Calculations on the (101) face of LaSbTe (P4/nmm, #129) (t_film = 7.9 Å) with DFT (PBEsol) yield a mean distance to the nearest neighbour of 3.059 Å, a distance between the film's outermost nuclei of 7.140 Å and a shortest distance between two atoms of 2.901 Å.

Calculations on Cd substituting for Li in Li2Si2O5 (Ccc2) (12.5% Cd) with DFT (PBEsol) yield a net spin moment of the cell of 0.925 μB and a largest spin moment on one atom of 0.252 μB.

Calculations on FeScO3 (R32) with DFT (PBE) yield a largest spin moment on one atom of 3.944 μB. Experimentally, FeScO3 (R3c) has an ordered moment of 3.71 μB (for Fe, 5 K, neutron powder diffraction).

With r2SCAN+D3(BJ), we obtain for a two-dimensional (2D) nanosheet of ordered HfSSe₀.₅Te₀.₅ (Pm, #6) (2 monolayers) a mean distance to the nearest neighbour of 2.611 Å, a height between the outermost atoms of 9.543 Å and a mean spacing of the layers of 6.306 Å.

With DFT (PBEsol), we obtain for MoFeP (Pnma) an energy of formation of -0.7 eV/atom.

Calculations on CdInGaO₄ (Imma, #74) with r2SCAN meta-GGA yield a shear modulus (Hill average) of 53.94 GPa, a Young's modulus (Hill average) of 145.4 GPa and an energy of mixing from CdIn2O4 and CdGa2O4 in the Fd-3m structure of 17.93 meV/atom.

Calculations on the (001) face of C11b moly disilicide (t_film = 11.7 Å) with DFT-LDA yield a mean distance to the nearest neighbour of 2.527 Å, a distance between the film's outermost nuclei of 10.14 Å and a shortest distance between two atoms of 2.480 Å.

Calculations on the (101̄0) face of Ge₃C (P6₃mc, #186) (t_film = 12.5 Å) with r2SCAN+rVV10 yield a work function of 4.9 eV.

With DFT (PBEsol), we obtain for the (010) face of ordered HfSi₀.₅Sn₀.₅ (P2₁/m, #11) (t_film = 5.9 Å) a mean distance to the nearest neighbour of 2.637 Å, a distance between the film's outermost nuclei of 4.798 Å and a shortest distance between two atoms of 2.407 Å.

Calculations on the (110) face of Heusler TiRu₂Al (Fm3̄m, #225) (t_film = 8.5 Å) with DFT (PBE) (remark: doubtful: it includes the strain energy of another functional's geometry) yield a surface energy of 2.4 J/m2.

With rev-vdW-DF2, we obtain for a sheet of Sn2Ge2SSe3 (Pm) (2 layers) a mean electron mass of 0.25 m_e.

Calculations on the (010) face of Pt₂AuAg (C2/m, #12) (t_film = 4.2 Å) with WC yield a density of states within about 0.2 eV of the Fermi level of 1.215 states/eV per atom.